| formula | space group | measured | method | result |
|---|---|---|---|---|
| AlSnF5 (aluminum tin fluoride) | Immm | - | r²SCAN+rVV10 | magnetic moment per atom 0.00 μB/atom |
| RbBiZnTe3 (rubidium bismuth zinc telluride) | Cmcm | - | hybrid DFT (HSE06) | magnetic moment per atom 0.00 μB/atom |
| β-NaFeO2-type LiGaSe2 | - | volume = 22.98 Å³/atom (diffraction) | hybrid DFT (HSE06) | volume per atom 23.5 Å³/atom |
| In2V2O7 (indium vanadium oxide) | C2/m | - | r²SCANh | calculated direct band gap 1.65 eV; calculated band gap with SOC 1.41 eV; mass density 5.07 g/cc; energy above the convex hull of competing phases 27 meV atom⁻¹ |
| AgCr2Se4 (silver chromium selenide) | Fd-3m | - | DFT (r2SCAN) | magnetic moment per atom 0.77 μB/atom |
| BaNi2Si2 (barium nickel silicide) | Cmcm | - | DFT (r2SCAN) | magnetic moment per atom 0.00 μB/atom |
| Li2S2 (lithium sulfide) | P42/mnm | - | DFT (r2SCAN) | volume per atom 19.4 Å³/atom |
| CdSiAsP | Cc | - | r²SCAN+rVV10 | ΔHf -0.23 eV/atom |
| BiGaO3 | Pcca | - | Boltzmann equation in r²SCAN | ratio of coherence conductivity κc to total lattice thermal conductivity κL at room temperature (BTE with the r2SCAN functional) 15.33 %; anisotropy factor κ_lat(max)/κ_lat(min) at room temperature from the BTE with the r2SCAN meta-GGA 2.12; κ_lat along the lowest-conductivity axis (T = 300 K, BTE, r²SCAN) 1.89 W/m·K; average phonon broadening relative to mode frequency at room temperature from the BTE with the r2SCAN functional 2.80 %; r2SCAN direction-averaged lattice thermal conductivity κL at room temperature 3.02 W/m·K |
| TaPd intermetallic | P4/nmm | - | DFT (r2SCAN) | width of the energy window where the principal components of Re ε differ in sign 0.00 eV; chroma 3; CIELAB lightness 79; a* (redness/greenness) -3; color coordinate b* -1; plasma energy (minimum over polarisation directions) 3.73 eV |
| Ca3Ge2P4 | P21/c | - | hybrid DFT (HSE06) | calculated direct band gap 1.44 eV |
| Ca4MgSn3 intermetallic | I4/mcm | - | DFT (r2SCAN) | median-to-maximum ratio of the plasma frequencies along the three principal axes 0.54; integrated solar absorptance A_sol of an optically flat surface 54 %; T_vis (daylight, 10 nm thick film) 23 %; localised surface plasmon Q factor (−ε1/ε2) for 633 nm light 0.00; optical reflectivity at a wavelength of 633 nm 46 %; polarised reflectance contrast ΔR at 633 nm 0 points |